Formula, Symmetry, System, Method, Remark, Result, experimental value
orthorhombic WS3, Imma, -, PET-OMAD-S (machine-learned potential), -, atomic volume 19 Å³/atom, -
trigonal HfSiC2, P3m1, keeping the TiSiC2 lattice, DFT-r2SCAN, -, direction-averaged hole mass m_h (harmonic mean) 1.847 mₑ, -
cubic Pb2ZrHfO6, Fm-3m, -, DFT-PBEsol, doubtful, direction-averaged hole mass m_h (harmonic mean) 0.727 mₑ, -
tetragonal ZrNbN2, P4/mmm, -1% strain applied along the [110] axis, DFT-PBE, -, atomic volume 11 Å³/atom, -
matlockite-type SrFBr, P4/nmm, sheared by +3.6% between the [001] and [110] axes, PBE+D3+SOC, -, direction-averaged hole mass m_h (harmonic mean) 1.144 mₑ, -
tetragonal LuTaO4, I-4m2, -, DFT (LDA), -, direction-averaged hole mass m_h (harmonic mean) 2.542 mₑ, -
CuAlCl4, P2/m, -, DFT (LDA), -, calculated bandgap energy 1.7 eV, "CuAlCl4 (P-42c): optical gap = 4.3 eV (powder, diffuse reflectance edge)"
B2 RuAl, Pm-3m, +0.75% biaxial strain in the (111) plane, DFT-PBEsol, without LO-TO splitting, maximum zone-center phonon frequency (no LO-TO splitting) 328 cm-1, -
rhombohedral Sr4HgCdGe2, R-3m, -, PET-MAD-S 1.6 (machine-learned potential), -, formation energy -0.6 eV per atom, -
orthorhombic Co3NiSn2, Amm2, -, TPSS, -, net magnetic moment μ 0.5 μB per atom, -
orthorhombic In4GaSb5, Imm2, -1.2% strain applied along the [001] axis, PET-OMAD-S (machine-learned potential), -, E_strain 0.592 meV per atom; uniaxial stress (tension positive) -0.446 GPa, -
orthorhombic HfZrTi2O8, C222, (100) plane strained biaxially by +2%, GLLB-SC, doubtful, CBM effective mass 1.13 mₑ, -
hexagonal AuLi, P6_3/mmc, -, DFT-r2SCAN, -, DOS near E_F (about ±0.2 eV) 0.241 states/eV per atom; mean Fermi speed 8.031 10⁵ m/s, -
hexagonal Ru2Ge, P6_3/mmc, P = 4.5 GPa, r2SCAN+rVV10, -, net magnetic moment μ 0.4 μB per atom, -
rock-salt InN, Fm-3m, -, LAK, -, Poisson's ratio ν_H in the Hill approximation 0.256; polycrystalline longitudinal sound velocity 6.093 km/s; S-wave velocity of the polycrystalline material 3.491 km/s; Debye temperature derived from elastic moduli 490.7 K, "InN (wurtzite, P63mc): Debye temperature = 660 K (calorimetric, calorimetry)"
rhombohedral InGa2AlO6, R3, (0001) plane strained biaxially by +1.5%, DFT-PBE, -, length of lattice vector a 5.200 Å; lattice constant c 13.63 Å; D_calc 5.887 g/cm³; average nearest-neighbour interatomic distance 1.966 Å; shortest center-to-vertex distance in the Al coordination polyhedron 1.905 Å; d_max from Al to its first coordination shell 2.030 Å, -
WRuIr2O8, Cmmm, -3% biaxial strain in the (100) plane, DFT-r2SCAN, -, DOS near E_F (about ±0.4 eV) 0.334 states/eV per atom; E_strain 44.12 meV per atom; mean biaxial stress (tension positive) -22.53 GPa, -
triclinic GeSSe, P1, -, DFT-PBEsol, -, direction-averaged hole mass m_h (harmonic mean) 0.491 mₑ; total-energy difference E − E(ordered I212121) 0.303 meV per atom, -
monoclinic Ag3PO4, C2/c, (010) plane strained biaxially by +2%, DFT-PBE, -, d_max from P to its first coordination shell 1.570 Å; relative change in the (010) interplanar spacing -2.644 %, -
PtCu2Al6, P-3m1, -, rVV10, -, DOS near E_F (about ±0.2 eV) 0.302 states/eV per atom, -
cubic MnO2, Pa-3, ferromagnetic order, DFT-PBE, -, DOS near E_F (about ±0.4 eV) 0.251 states/eV per atom; spin polarisation of the electronic states near the Fermi level 24.58 %; maximum spin magnetic moment on a single atom 2.632 μ_B, MnO2 (P42/mnm): ordered moment = 2.34 μB (for Mn)
tetragonal Sr2ZrTiO6, I4/m, (110) plane strained biaxially by -3%, optB88-vdW, -, calculated bandgap energy 2.7 eV, -
orthorhombic Zr2TaNbN4, Pmm2, (001) plane strained biaxially by +2%, DFT-r2SCAN, -, d_max from N to its first coordination shell 2.316 Å; relative change in the (001) interplanar spacing -1.129 %, -
tetragonal InGa2P3, I-4m2, -, PET-OMat-S (machine-learned potential), -, atomic volume 23 Å³/atom, -